According to optB88-vdW, WRu3Ge4 (R3) has an average DOS within approximately ±0.4 eV of the Fermi level of 0.619 states/eV per atom. At the DFT (LDA) level, the point defect V_Rh^0 in Nb6MnRh (Pm-3) (32-atom cell) shows an average DOS within approximately ±0.4 eV of the Fermi level of 1.093 states/eV per atom. According to hybrid DFT (HSE06), the point defect v_Al^0 in Zr2VAl3 (R-3m) (24-atom cell) has an average DOS within approximately ±0.4 eV of the Fermi level of 0.620 states/eV per atom. According to rev-vdW-DF2, the point defect P_Sb in Ga4N2AsSb (P-4m2) (1 in 4) (remark: doubtful) has an average DOS within approximately ±0.4 eV of the Fermi level of 0.160 states/eV per atom. At the DFT-PBEsol level, TiTa5Al2C4 (P-3m1) shows an average DOS within approximately ±0.4 eV of the Fermi level of 0.248 states/eV per atom, a VRH shear modulus G of 155.5 GPa, a Young's modulus (Voigt–Reuss–Hill average) of 379.4 GPa, an elastic modulus C11 of 429.4 GPa, an elastic modulus C12 of 121.0 GPa and an elastic modulus C13 of 139.2 GPa. According to DFT (r2SCAN), Sr2Mg2ZnAu3Ga4 (Cm) has an average DOS within approximately ±0.4 eV of the Fermi level of 0.325 states/eV per atom and a ΔH_mix relative to SrMgZn2Ga2 (P-3m1) and SrMgAu2Ga2 (P-3m1) of 0.991 meV/atom. According to DFT-PBEsol, a neutral Sb-on-Cd antisite in CdSb2 (I4122) (24-atom cell) has an average DOS within approximately ±0.4 eV of the Fermi level of 0.302 states/eV per atom. At the MS-PBEl level, the point defect Sb_Ge in Mg3PtAl3Ge2 (P-62m) (1 in 6) shows an average DOS within approximately ±0.4 eV of the Fermi level of 0.175 states/eV per atom. At the LAK level, As substituting for Si in Ti3FeAl3Si2 (P31m) (1 in 6) shows an average DOS within approximately ±0.4 eV of the Fermi level of 0.686 states/eV per atom. According to DFT (r2SCAN), Ti5MoSe8 (P-1) (close pair) has an average DOS within approximately ±0.4 eV of the Fermi level of 0.583 states/eV per atom and an E_int of the pair (< 0 for attraction) of -0.051 eV. According to hybrid DFT (HSE06), Ti2Pd5 (C2/c) has an average DOS within approximately ±0.4 eV of the Fermi level of 0.504 states/eV per atom. At the rVV10 level, FeCo3Al2 (P4/mmm) shows an average DOS within approximately ±0.4 eV of the Fermi level of 0.501 states/eV per atom, a spin polarisation in the vicinity of the Fermi level of -10.41 % and a max. atomic spin moment ms of 2.766 μ_B. According to hybrid DFT (HSE06), the point defect V_Ga^0 (next to 4 Sb) in InGa3N2Sb2 (R3m) (32-atom cell) has an average DOS within approximately ±0.4 eV of the Fermi level of 0.146 states/eV per atom. At the DFT-PBEsol level, the point defect Na_Cd^0 in Na6CdGe2 (C2/m) (36-atom cell) (remark: doubtful) shows an average DOS within approximately ±0.4 eV of the Fermi level of 0.273 states/eV per atom. According to DFT (LDA), the point defect W_i^0 in NbW3S6Se2 (P-6m2) (36-atom cell) has an average DOS within approximately ±0.4 eV of the Fermi level of 0.218 states/eV per atom. According to optB88-vdW, the point defect Cu_Ta in TaB2 (P-3m1) (1 in 18) has an average DOS within approximately ±0.4 eV of the Fermi level of 0.293 states/eV per atom. According to r2SCAN+rVV10+SOC, TiRu2Ni2Al3 (Cm) has an average DOS within approximately ±0.4 eV of the Fermi level of 0.426 states/eV per atom. At the optPBE-vdW level, the point defect C_N^0 (site 2 of 2) in Nb8CN3 (P-3m1) (48-atom cell) shows an average DOS within approximately ±0.4 eV of the Fermi level of 0.435 states/eV per atom. According to hybrid DFT (HSE06), a neutral Sc vacancy in Sr2Sc2Bi2S (I4/mmm) (35-atom cell) has an average DOS within approximately ±0.4 eV of the Fermi level of 0.649 states/eV per atom. According to DFT (LDA), BaAgAlH6 (F-43m) has an average DOS within approximately ±0.4 eV of the Fermi level of 0.074 states/eV per atom. According to optPBE-vdW, a neutral Ca interstitial in Ca2Ag (Pnma) (24-atom cell) has an average DOS within approximately ±0.4 eV of the Fermi level of 0.855 states/eV per atom. At the hybrid DFT (HSE06) level, the point defect V_Zr^0 in Zr4Bi3 (I-43d) (28-atom cell) shows an average DOS within approximately ±0.4 eV of the Fermi level of 0.599 states/eV per atom. At the DFT (LDA) level, Ti4C3Ge MAX phase shows an average DOS within approximately ±0.4 eV of the Fermi level of 0.286 states/eV per atom. At the hybrid DFT (HSE06) level, the point defect O_N in Ca2IrInN (P4/mmm) (1 in 6) shows an average DOS within approximately ±0.4 eV of the Fermi level of 0.331 states/eV per atom. At the hybrid DFT (HSE06) level, the point defect V_Ti^0 (next to 2 C and 4 O) in Ti4CO5 (P-1) (30-atom cell) shows an average DOS within approximately ±0.4 eV of the Fermi level of 0.172 states/eV per atom. At the MS1 level, Ba substituting for Ti in L12 TiPt3 (Pm-3m) (1 in 8) (remark: doubtful) shows an average DOS within approximately ±0.4 eV of the Fermi level of 0.385 states/eV per atom. At the hybrid DFT (HSE06) level, the point defect Be_Al in CsCl-type RuAl (6.25% Be) shows an average DOS within approximately ±0.4 eV of the Fermi level of 0.624 states/eV per atom. According to DFT-PBEsol, the point defect Cd_In in La6In2C (Fm-3m) (1 in 8) has an average DOS within approximately ±0.4 eV of the Fermi level of 1.027 states/eV per atom. At the OFR2 level, MgCoZn12 (C2/m) shows an average DOS within approximately ±0.4 eV of the Fermi level of 0.280 states/eV per atom. At the r2SCAN+D3(BJ) level, the point defect Sn_S in 2H-TaS2 (25% Sn) shows an average DOS within approximately ±0.4 eV of the Fermi level of 0.503 states/eV per atom. At the optB88-vdW level, CaMn2Bi2 (P21/m) (remark: not the ground state) shows an average DOS within approximately ±0.4 eV of the Fermi level of 0.717 states/eV per atom, a spin polarisation in the vicinity of the Fermi level of -19.06 % and a max. atomic spin moment ms of 3.773 μ_B. In the lab, CaMn2Bi2 (P-3m1) shows an ordered moment of 3.85 μB (for Mn, at 5 K, by neutron diffraction, on a powder). According to DFT-PBEsol, the point defect Sc_V in bcc V (1 in 32) has an average DOS within approximately ±0.4 eV of the Fermi level of 1.619 states/eV per atom.